Formula  Symmetry  System  observed  Theory  Remark  Result
Na₃HfNbSi₃O₁₂  Cc  -  -  HSE06  -  calculated E_gap 4.82 eV
CaPtP  P63/mmc  (20-23) surface  -  r²SCAN+rVV10  -  specific surface energy 1.26 J/m^2
LuMoO₄  C2/c  -  -  r²SCANh  -  maximum magnetic moment on an individual atom 0.47 μ_B; J_s 0.00 T; magnetic energy difference ΔE = E_other − E_FM (lowest-energy other order) -4 meV per magnetic atom
Heusler Ni₂MnSb (111)  Fm3̄m  -  -  r2SCAN  -  specific surface energy 1.27 J/m^2
Zn₄O₃Se  I4̄2m  -  -  r2SCAN  -  net magnetic moment μ 0.00 μB per atom
CoNiSi  Pnma  -  -  r2SCAN  -  volume 10.6 Å^3/atom
La₃GaO₆  Cmc2₁  -  -  derived from AMSET without the carriers' screening of phonons (r²SCAN's bands fitted to HSE06's, with spin-orbit coupling), and from the phonons' Boltzmann equation (r²SCAN)  -  peak n-type ZT at 900 K with the lattice thermal conductivity scaled from 300 K 0.0733
La₂MgTiO₆  P2₁/c  -  -  r2SCAN  -  aa component of the lattice thermal conductivity tensor at 300 K (BTE with r2SCAN force constants) 4.73 W m-1 K-1; b-axis κ_l at T = 300 K obtained by solving the BTE with the r²SCAN functional 3.89 W m-1 K-1; phonon thermal conductivity along the c axis at 300 K from r2SCAN Boltzmann transport calculations 4.67 W m-1 K-1; phonon mean-free-path at a normalised accumulated thermal conductivity of 0.5 at 300 K (Peierls–Boltzmann equation, r²SCAN) 70.9 nm; lattice contribution to the thermal conductivity at 300 K (directional average, single isotope per element, r2SCAN + BTE) 4.34 W m-1 K-1; τ_4ph⁻¹/τ_tot⁻¹ for heat-carrying modes (r2SCAN-BTE, T = 300 K) 6.0 %
Tb5S7  C2/m  -  -  r²SCAN+rVV10  -  mass per unit volume 6.18 g cm⁻³; formation energy with respect to competing phases 5 meV/atom; DOS at the Fermi level 0.11 per eV per atom
beta-LiGaO₂  -  -  thermal conductivity = 17 W/(m K) (single crystal, 295 K, 3-omega)  Boltzmann equation in r²SCAN  -  wave-like tunneling fraction of the lattice thermal conductivity at 300 K calculated with r2SCAN 0.95 %; κ_L anisotropy (max/min) at 300 K from the r²SCAN phonon BTE 1.16; minimum principal component of κ_ph(300 K) from the BTE at the r²SCAN level 20.14 W m-1 K-1; mean relative phonon linewidth at 300 K (r2SCAN) 0.9 %; orientation-averaged phonon thermal conductivity at 300 K from r²SCAN Boltzmann transport calculations 21.79 W m-1 K-1
Mn₃Ru  Cmcm  -  -  r2SCAN  -  shear modulus of elasticity 60 GPa; tensile modulus 154 GPa
MgZnSeS  P3m1  -  -  HSE06  -  calculated E_gap 3.05 eV
Sn₃Se₄  R3̄m  -  -  r²SCAN+rVV10  without scattering by electrons; metallic, and in good metals electrons carry most of the heat; the lattice part leaves out scattering by electrons, so may be too high  aa component of the lattice thermal conductivity tensor at 300 K (BTE with r2SCAN force constants) 2.42 W m-1 K-1; b-axis κ_l at T = 300 K obtained by solving the BTE with the r²SCAN functional 2.42 W m-1 K-1; phonon thermal conductivity along the c axis at 300 K from r2SCAN Boltzmann transport calculations 0.41 W m-1 K-1; r2SCAN Boltzmann-transport lattice thermal conductivity κ_l along the best-conducting direction at 300 K 2.42 W m-1 K-1
ErAlO₃  Pnma  -  -  PBEsol, with HSE06's band energies  -  share of electron resistivity from LA and TA phonon scattering (nearest 5%) 5 %; τ_m (electrons) 10 fs; μ_n from full matrix elements, maximum over axes 13 cm2/V·s; abs(S) at n_e = 10¹⁸ cm⁻³ (same model) 550 μV/K; conduction-band density-of-states mass from the HSE06 band structure 2.39 m₀; product of the electron mobility and the 3/2 power of the relative DOS effective mass 39 cm2/V·s
Sc₇Au₂Te₂  Imm2  -  -  Boltzmann equation in the hybrid HSE06  -  relative coherence contribution to the lattice thermal conductivity at 300 K (BTE, HSE06) 5.69 %; mode-averaged phonon linewidth normalized by frequency at 300 K with the HSE06 hybrid functional 2.2 %
Y7ScO12  C2/c  -  -  r2SCAN  -  total (electronic + ionic) dielectric constant 13.5
cristobalite-type BPO₄  I4̄  -  volume = 10.38 Å³/atom (diffraction)  HSE06  -  volume 10.7 Å^3/atom
PuBi₂  Cmcm  -  -  r²SCAN+rVV10  -  maximum magnetic moment on an individual atom 5.22 μ_B; magnetic energy difference ΔE = E_other − E_FM (lowest-energy other order) -40 meV per magnetic atom
MnCoGe  Pnma  -  -  r²SCAN+DMFT at 600 K with a fixed double counting  -  change in resistivity ρ on lowering the assumed scattering rate from Γ to Γ/10 0.00 %; DMFT power factor in the paramagnetic state at 600 K 2.1 μW/(cm K²); electronic thermal conductivity κ_e in the paramagnetic state at 600 K from DMFT 6.5 W m-1 K-1
V₅C₂ (152)  C2/m  -  -  r2SCAN  -  electron work function 3.45 eV
BaSn3S4  P21/c  temperature: 900, bands: hse06, carriers: holes, doping: 19  -  perturbation theory (r²SCAN)  -  AMSET input high-frequency relative permittivity 9.1
Ga₂Te₂S  Cc  -  -  strained cells' levels (r²SCAN, without spin-orbit coupling)  -  hole deformation potential 1.8 eV
Na₅Ca₂  R3̄m  -  -  r2SCAN  -  mass per unit volume 1.15 g cm⁻³; formation energy with respect to competing phases 21 meV/atom; atomization energy per atom 1.34 eV/atom; DOS at the Fermi level 0.59 per eV per atom
MgIrO4  P2/c  -  -  r2SCAN  -  shear modulus of elasticity 79 GPa; tensile modulus 201 GPa